Simulation summary

r2SCAN+U run on MgNiO2 (P4/mmm), temperature: 300, grain: 20 (remark: without scattering by spins) finished: lattice thermal conductivity along the most conductive direction at 300 K (BTE, r2SCAN+U) = 46.79 W m-1 K-1, orientation-averaged κph at 300 K with all elements monoisotopic (Boltzmann transport, r2SCAN with a Hubbard U correction) = 48.06 W m-1 K-1, lattice thermal conductivity along the a axis at 300 K from the Boltzmann transport equation with r2SCAN+U = 46.79 W m-1 K-1, lattice thermal conductivity along the b axis at 300 K (BTE, r2SCAN+U) = 46.79 W m-1 K-1, c-axis lattice thermal conductivity at 300 K from the Boltzmann transport equation with r2SCAN+U = 42.73 W m-1 K-1
r2SCAN run on pyrochlore Nd2Sn2O7 finished: heat of formation = -2.8 eV/atom; vs experiment: formation enthalpy = -3061 kJ/mol, or -2.884 eV/atom (drop solution calorimetry with the oxides' enthalpies)